ordered CaI₁.₅Br₀.₅ (space group P3̄m1) was studied in PET-MAD-S 1.6 (machine-learned potential), where its ΔE_f equals -1.78 eV per atom.
Within r2SCAN meta-GGA, AgRbK2Cl4 (space group P2/m) is found to have a ΔE_f of -1.77 eV per atom.
SnMg₂Se₄ (space group Fd3̄m) was studied in PET-OMAD-S+D3(BJ) (machine-learned potential), where its ΔE_f equals -0.81 eV per atom.
Within r2SCAN+rVV10, Hf4TiSe8Te2 (space group P3m1) is found to have a ΔE_f of -1.37 eV per atom.
Within DFT (PBEsol), HgCdGe₂P₃As (space group P1) is found to have a ΔE_f of -0.03 eV per atom.
SnIn₄Sc₅ (space group P4/mmm) was studied in r2SCAN meta-GGA, where its ΔE_f equals -0.54 eV per atom.
TiMgO₃ (space group I4/m) was studied in DFT (PBEsol), where its ΔE_f equals -2.93 eV per atom. When TiMgO3 (R-3) is measured, the formation enthalpy is -1572 kJ/mol (powder, 298 K, quoted from thermochemical tables).
Within DFT (PBEsol), Hg₂Cd₃Se₄Te (space group Imm2) is found to have a ΔE_f of -0.38 eV per atom.
Cu3AgHf2S4Se2 (space group P1) was studied in DFT-LDA (remark: doubtful: it includes the strain energy of another functional's geometry), where its ΔE_f equals -0.70 eV per atom.
Ga₄Al₃P₆As (space group R3m) was studied in DFT (PBEsol), where its ΔE_f equals -0.46 eV per atom.
Within vdW-DF3-opt2, Au8Ba2Bi3Sb (space group Pm) (remark: doubtful: it includes the strain energy of another functional's geometry) is found to have a ΔE_f of -0.28 eV per atom.
Within r2SCAN-L, ordered Sn₀.₈₇₅Si₀.₁₂₅ (space group Cm) (remark: doubtful: it includes the strain energy of another functional's geometry) is found to have a ΔE_f of 0.08 eV per atom.
ordered AlSe₀.₅S₀.₅ (space group P2/m) was studied in HSE06 hybrid DFT (remark: doubtful: it includes the strain energy of another functional's geometry), where its ΔE_f equals -0.85 eV per atom.
Within DFT (PBEsol), Sc2HfIn (space group P4/mmm) is found to have a ΔE_f of -0.26 eV per atom.
Within DFT (PBEsol), VPbS₃ (space group Cmc2₁) is found to have a ΔE_f of -0.63 eV per atom.
Within r2SCAN+D3(BJ)-ATM, V₅MgO₁₂ (space group C2) (remark: doubtful: it includes the strain energy of another functional's geometry) is found to have a ΔE_f of -2.63 eV per atom.
Ag₄LaBa₃ (space group R3̄m) was studied in PET-OMAD-S (machine-learned potential), where its ΔE_f equals -0.16 eV per atom.
Within HSE06 hybrid DFT, HfScIr2 (space group Pm-3m) (remark: doubtful: it includes the strain energy of another functional's geometry) is found to have a ΔE_f of -1.11 eV per atom.
Within rev-vdW-DF2, CuAsO4 (space group C2/m) is found to have a ΔE_f of -0.93 eV per atom.
Within r2SCAN+D3(BJ), CB₄Cl₆O (space group R3m) is found to have a ΔE_f of -0.83 eV per atom.
Al₄CoRh₂Ag (space group R3̄m) was studied in GAM, where its ΔE_f equals -0.56 eV per atom.
Within BLYP, SnZnCu₂O₄ (space group P1̄) (P1̄-ordered) (remark: doubtful: it includes the strain energy of another functional's geometry) is found to have a ΔE_f of -1.10 eV per atom.
In2Sn2O5 (space group P-3m1) was studied in DFT-LDA (remark: doubtful: it includes the strain energy of another functional's geometry), where its ΔE_f equals -1.44 eV per atom.
Within DFT (PBEsol), CuAg₂AsS₄ (space group Aem2) is found to have a ΔE_f of -0.07 eV per atom.